Ru4GeSi3 (#146) was studied in PW91, where its calculated minimum direct band gap equals 0.304 eV.

InAlS3 (#12) was studied in PBEsol, where its ρ_calc equals 3.846 g/cm3, its mean NN distance equals 2.399 angstrom, its lattice parameter a equals 15.50 angstrom, its b equals 3.740 angstrom, its length of lattice vector c equals 7.278 angstrom and its conventional unit-cell parameter β equals 103.1 °.

Within PBE0@PBE, an ultrathin sheet of indium(II) telluride (under an in-plane biaxial strain of +1%) is found to have a calculated energy gap of 2.38 eV.

WMoN2 (#25) ((100) in-plane biaxial strain of -3%) was studied in optB86b-vdW, where its volume per atom equals 9.8 Å³ per atom.

Cd3Zn3S5Te (#156) was studied in PET-OMat-S (machine-learned potential) (remark: without LO-TO splitting), where its top zone-centre optical mode equals 316 cm⁻¹.

SrCo4B (Pnma) was studied in PBE, where its maximum local spin moment equals 1.510 μ_B.

GaAlAsBi (I212121) (+2% biaxial strain in the (001) plane) was studied in r2SCAN (remark: doubtful: the gap is so narrow that the bands may be crossed or inverted), where its calculated minimum direct band gap equals 0.017 eV.

Within PET-OMat-S (machine-learned potential), MgCdZn2S4 (#156) (P3m1-type order, 40% pairs of dissimilar atoms) is found to have an energy difference ΔE with respect to the P3m1 arrangement having 20% dissimilar-atom pairs of 3.056 meV atom⁻¹.

AlBN2 (P-4m2) was studied in r2SCAN, where its electron effective mass m* equals 0.40 m_e.

FeCoPdNi (#47) was studied in MACE-MPA-0 (machine-learned potential) (remark: without LO-TO splitting), where its top zone-centre optical mode equals 235 cm⁻¹.

As measured, unstrained NiAs2 (β, rammelsbergite, marcasite type, Pnnm) has a band gap of 0.05 eV (ceramic, thermal gap, approximate, from data at 400-500 K, resistivity vs temperature). Within SCAN, nickel diarsenide (#15) ([001] axis strained by +3%, remaining dimensions unchanged) is found to have a calculated minimum direct band gap of 0.381 eV.

In experiments on BP (F-43m), the formation enthalpy is -115.5 kJ/mol (298 K, fluorine combustion calorimetry). boron monophosphide (#42) was studied in r²SCAN+rVV10, where its E_f equals -0.07 eV atom⁻¹.

In experiments on Cu2CdSnSe4 (I-42m), a = 5.826 Å (tetragonal) and the density is 5.76 g/cm³ (tetragonal). stannite copper cadmium tin selenide was studied in r2SCAN, where its lattice parameter a equals 5.856 angstrom, its length of lattice vector c equals 11.47 angstrom, its ρ_calc equals 5.691 g/cm3 and its mean NN distance equals 2.473 angstrom.

Within r2SCAN, MgCdS2 (P3m1) (-0.5% uniaxial strain along [1-100]) is found to have a calculated energy gap of 2.47 eV.

Within PET-MAD-S 1.6 (machine-learned potential), HfTiRu2O8 (#10) is found to have a B_0 of 218 GPa.

Within PBEsol, Co4Cu3 (#156) is found to have a lattice parameter a of 2.470 angstrom, a length of lattice vector c of 28.57 angstrom, a ρ_calc of 9.381 g/cm3, a mean NN distance of 2.433 angstrom, a d_min(Cu–first shell) of 2.470 angstrom and a maximum distance from Cu to its first-shell neighbors of 2.539 angstrom.

LiCaPb2 (#216) was studied in PET-MAD-S 1.6 (machine-learned potential), where its E_f equals -0.30 eV atom⁻¹.

Experiment gives unstrained CaMnSi (P4/nmm) an ordered moment of 2.84 μB (powder, for Mn, neutron diffraction). CaMnSi (P4/nmm) (+0.75% uniaxial strain along [001]) was studied in r2SCAN, where its mean density of states in a window of roughly ±0.2 eV centred on E_F equals 0.644 states/eV per atom, its spin polarisation near the Fermi level equals -43.99 % and its maximum local spin moment equals 2.613 μ_B.

Within PBE, Hf2Ti2VN5 (#166) ([11-20] axis strained by -4.5%, remaining dimensions unchanged) is found to have a mean NN distance of 2.114 angstrom, a d_min(N–first shell) of 2.063 angstrom and a maximum distance from N to its first-shell neighbors of 2.230 angstrom.

HfZr2O6 (#164) was studied in HSE06, where its calculated energy gap equals 5.12 eV.

Within r2SCAN, Hf3ZrO8 (P-42m) (-3% uniaxial strain along [001], other dimensions held) (remark: without LO-TO splitting) is found to have a top zone-centre optical mode of 732 cm⁻¹.

ScInO3 (#155) (under biaxial strain of +2% in the (0001) plane, other dimensions fixed) was studied in r2SCAN, where its reciprocal of the direction-averaged inverse hole effective mass equals 1.531 m_e and its mean biaxial stress (tension positive) equals 8.469 GPa.

Within rigid-ion Morse (force field), Zn2SnGeO6 (R3) (at 4 GPa) is found to have a volume per atom of 10.2 Å³ per atom.

Cu2Co3Ni3 (#166) (at p = 10 GPa) was studied in PBEsol, where its mean density of states in a window of roughly ±0.2 eV centred on E_F equals 1.285 states/eV per atom, its spin polarisation near the Fermi level equals -75.06 % and its maximum local spin moment equals 1.828 μ_B.